Simulation summary

crystal, space group, method, volume [Å³/atom], measured
Pb₂TlCsF₆, "Pmc2₁, no. 26", r²SCAN+rVV10, 20.0, -
wadeite-type TiK₂Si₃O₉, -, r²SCANh, 13.1, volume 13.14 Å³/atom (diffraction)
NbNaB₂O₆, "C2/c, no. 15", r2SCAN, 9.4, -
W3Se2S4, Cmcm, r²SCAN+rVV10, 19.0, -
MgLa₂O₂Se₂, "P4₂/nmc, no. 137", PBE, 22.1, -
MgGd₆Sb₂, "P6̄2m, no. 189", PBE, 30.1, -
FeTlO₂, "I4̄, no. 82", r²SCAN+U, 16.6, -
RhNaP, "P4/nmm, no. 129", r²SCAN+rVV10, 17.3, -